{"formula": "high-temperature clinoenstatite (MgSiO3)", "sg": "C2/c", "xc": "r2SCAN meta-GGA", "high-frequency dielectric constant ε∞ (r2SCAN)": 2.68, "observed": "MgSiO3 (Pbca): electronic permittivity 2.66 (along c, 60 K, polarised infrared reflectance)"}
{"formula": "Rb2Pt3Se4", "sg": "Fmmm", "xc": "r2SCAN meta-GGA", "high-frequency dielectric constant ε∞ (r2SCAN)": 6.81}
{"formula": "Na3Au2O4F", "sg": "C2/m", "xc": "r2SCAN meta-GGA", "high-frequency dielectric constant ε∞ (r2SCAN)": 3.87}
{"formula": "RbP3O8", "sg": "C2", "xc": "r2SCAN meta-GGA", "high-frequency dielectric constant ε∞ (r2SCAN)": 2.01}
{"formula": "Si3B4O12", "sg": "R3", "xc": "r2SCAN meta-GGA", "high-frequency dielectric constant ε∞ (r2SCAN)": 1.54}
{"formula": "potassium magnesium phosphate", "sg": "I-4", "xc": "r2SCAN meta-GGA", "high-frequency dielectric constant ε∞ (r2SCAN)": 2.19}
{"formula": "tetragonal TlS", "sg": "I4/mcm", "xc": "r2SCAN meta-GGA", "high-frequency dielectric constant ε∞ (r2SCAN)": 8.29}
{"formula": "NaTl2Cl3", "sg": "I4/mmm", "xc": "r2SCAN meta-GGA", "high-frequency dielectric constant ε∞ (r2SCAN)": 3.77}